Computed values

pyrite-type RhTe2, (001) facet, 9.6 Å thick layer by DFT (PBEsol) -> specific surface energy 0.6 J m⁻²
Ga4SeS3 (P1), Hg substituting for Ga (site 2 of 4), 1 in 16 by PBE+D3(BJ) -> lattice constant a 3.688 Å, length of lattice vector b 6.395 Å, lattice parameter c 7.967 Å, mean dopant–neighbour distance over the 4 closest atoms 2.615 Å, relative change in mean atomic volume 0.216 %
orthorhombic ordered Sc0.5In0.5N (Cmmm), (010) facet, 18.3 Å thick layer by PET-OMAD-S (machine-learned potential) -> specific surface energy 1.1 J m⁻²
monoclinic Ga2O3, (001) facet, 11.2 Å thick layer by DFT (r2SCAN) -> theoretical band-gap energy 1.9 eV [lab value: bulk Ga2O3 (β, C2/m): optical gap = 4.7 eV (single crystal, (001) face, UV transmission)]
monoclinic Mo3SSe5 (Cm), nanosheet, 3 layers thick by HSE06@PBE (remark: doubtful) -> ionization potential (IP) 4.7 eV
orthorhombic TlI, nanosheet, 2 layers thick by HSE06@PBE -> theoretical band-gap energy 2.9 eV [lab value: bulk TlI (Cmcm): band gap = 2.79 eV]
orthorhombic Sn2CuPt (Pnnm), (010) facet, 3.6 Å thick layer by DFT (PBE) -> work function 4.3 eV
rhombohedral SnCdSb2 (R3m), sulfur replacing antimony (next to 1 Cd and 3 Sn), 1 out of 14 by PBE+D3 (remark: doubtful: it includes the strain energy of another functional's geometry) -> substitution energy E_sub -0.1 eV
hexagonal CrCsF4 (P-62m) by DFT (PBEsol) -> volumetric mass density 4.254 g/cc, mean nearest-neighbour distance 2.088 Å, lattice constant a 9.551 Å, lattice parameter c 3.867 Å, average bond length from Cr to its 6 closest atoms 1.909 Å [lab value: a = 9.65, c = 3.857 Å (hexagonal, 298 K, X-ray diffraction)]
rhombohedral ordered AlP0.5As0.25Sb0.25 (R3m), (11-20) facet, 6.1 Å thick layer by DFT (PBE) -> ionization potential (IP) 5.1 eV
4H-SiC (P6_3mc), nitrogen replacing carbon (site 1 of 2), 1 out of 16 by DFT (PBEsol) -> lattice constant a 3.078 Å, lattice parameter c 10.04 Å, mean dopant–neighbour distance over the 4 closest atoms 1.915 Å, relative change in mean atomic volume -0.568 %
clausthalite (PbSe) by DFT (r2SCAN) -> cell volume per atom 29 Å³ per atom [lab value: volume = 28.71 Å³/atom (diffraction)]
monoclinic ordered MgGe0.5Si0.5N2 (Pc), neutral nitrogen-site vacancy (site 4 of 4), 32-atom supercell by mBJ -> net spin magnetisation per cell 1 μ_B, max. atomic spin moment m_s 0.178 μ_B
Hf2SSeTe2 (P3m1), P substituting for S, 1 in 4 by SevenNet-0 (machine-learned potential) (remark: doubtful: it includes the strain energy of another functional's geometry) -> substitution energy E_sub 1.9 eV
orthorhombic Bi2Ca (Cmcm) by DFT (LDA) -> density of states within about 0.2 eV of the Fermi energy 0.359 states/eV per atom
A15 Nb3Ga (Pm-3n), neutral Nb vacancy, 32-atom cell, Nb-rich by DFT (PBEsol) -> formation energy E_f 2.0 eV
monoclinic LuLaO3 (P2_1/m), (001) facet, 13.3 Å thick layer by PBE0@PBE -> electron affinity 0.8 eV
NbW2Mo3 (Cmm2) by DFT (r2SCAN) -> density of states within about 0.2 eV of the Fermi energy 0.459 states/eV per atom
hexagonal NbTa5N6 (P-62m) by MACE-MPA-0 (machine-learned potential) -> lowest zone-center optical phonon frequency (negative if imaginary) -44.71 cm⁻¹
beta-PdCu, manganese replacing copper, 1 out of 16 by DFT (PBEsol) -> lattice constant a 2.967 Å, mean dopant–neighbour distance over the 8 closest atoms 2.578 Å, relative change in mean atomic volume 0.474 %
rhombohedral CrSiTe3 (R-3), nanosheet, 1L by DFT (r2SCAN) -> electron effective mass 0.49 m₀
monoclinic AlB2N3 (Cm) by DFT (PBE) -> lattice constant a 13.08 Å, length of lattice vector b 2.695 Å, lattice parameter c 7.430 Å, volumetric mass density 2.671 g/cc, mean nearest-neighbour distance 1.544 Å, conventional unit cell angle β 120.6 deg
Mg2SiO4 (Pbam) by DFT (PBEsol) -> enthalpy of formation -2.8 eV atom⁻¹ [lab value: Mg2SiO4 (Pnma): formation enthalpy = -2174 kJ/mol (298 K)]
cubic Ni6PtFe (Fm-3m), neutral nickel antisite on the platinum site, 32-atom cell, chemical potentials of the pure elements by SevenNet-0 (machine-learned potential) -> formation energy E_f 0.3 eV
CdSe, (10-10) film, about 8 Å thick by DFT (PBE) -> ionization potential (IP) 5.7 eV
tetragonal ordered La3In4I0.5Cl0.5 (I4/m) by DFT (LDA) -> theoretical band-gap energy 0.0 eV
monoclinic BiSb5Te9 (Cm), nanosheet, 2 layers thick by PBE+D3(BJ) -> electron affinity 4.3 eV
cubic In3La (Pm-3m), (111) facet, 5.5 Å thick layer by DFT (PBE) -> work function 3.4 eV
Ba2NbTiO6 (P4/mmm), neutral O vacancy (next to 1 Nb and 1 Ti), 30-atom cell by DFT (PBEsol) -> average outward displacement of the defect's nearest neighbors 0.057 Å, maximum displacement of a host atom from its unrelaxed position 0.069 Å
rhombohedral Al3LuO6 (R3), neutral aluminum-site vacancy (site 2 of 3), 40-atom supercell by WC -> net spin magnetisation per cell 3 μ_B, max. atomic spin moment m_s 0.381 μ_B
cubic Ir3Cu (Pm-3m) by DFT (PBEsol) -> volumetric mass density 19.54 g/cc, mean nearest-neighbour distance 2.679 Å, lattice constant a 3.789 Å, average bond length from Ir to its 12 closest atoms 2.679 Å, average bond length from Cu to its 12 closest atoms 2.679 Å
tetragonal Ni2LaGe2 (I4/mmm), (100) facet, 8.3 Å thick layer by DFT (r2SCAN) -> mean nearest-neighbour distance 2.453 Å, distance between the top and bottom atomic planes of the slab 6.620 Å, shortest interatomic distance d_min 2.312 Å